DFT results

[revPBE] hexagonal GdYN2 (P-6m2), external pressure of 10 GPa: magnetic moment per atom = 1.8 μB per atom
[r2SCAN] monoclinic SnReSe4 (P2/m): magnetic moment per atom = 0.2 μB per atom
[WC] tetragonal TiNbO4 (I-4m2): magnetic moment per atom = 0.1 μB per atom
[HSEsol] B2 iron monoaluminide: magnetic moment per atom = 0.4 μB per atom
[PBE] cubic FeCoAgPb (F-43m): magnetic moment per atom = 1.1 μB per atom
[PBEsol] rhombohedral AgFeO2 (silver iron oxide) (R-3m), [1-100] axis strained uniaxially by +3%: magnetic moment per atom = 0.3 μB per atom
[HSEsol] tetragonal Bi2RuGaO6 (P4/mmm), external pressure of 8 GPa: magnetic moment per atom = 0.1 μB per atom
[LDA] Zn3NiBr8, atomically thin sheet: magnetic moment per atom = 0.2 μB per atom
[r2SCAN] orthorhombic RuNbO4 (Cmmm), (001)-plane biaxial strain: -1.2%: magnetic moment per atom = 0.2 μB per atom
[SCAN] tetragonal Ca2RuSnO6 (P4/mmm), cell parameters taken from Pb2RuSnO6 (remark: doubtful: a missing or small moment may come from starting with too little spin, or none): magnetic moment per atom = 0.0 μB per atom
[PBE+U] orthorhombic KSrVO3 (Cmce): magnetic moment per atom = 0.0 μB per atom
[r2SCAN] rhombohedral Bi2RuFeO6 (R3): magnetic moment per atom = 0.5 μB per atom
[PBE+U] orthorhombic ordered Gd6Co2Ga0.5Al0.5 (Immm): magnetic moment per atom = 4.9 μB per atom
[LDA] C14 HfFe2, cell parameters taken from TiFe2: magnetic moment per atom = 0.3 μB per atom; vs experiment: unstrained HfFe2 (Fd-3m): net moment = 1.12 μB/atom (at 4.2 K)
[LDA] orthorhombic W7Co (Cmmm): magnetic moment per atom = 0.2 μB per atom
[PBEsol] cubic KLaNbRuO6 (F-43m), +3% [111] uniaxial strain, lateral dimensions fixed (remark: doubtful): magnetic moment per atom = 0.1 μB per atom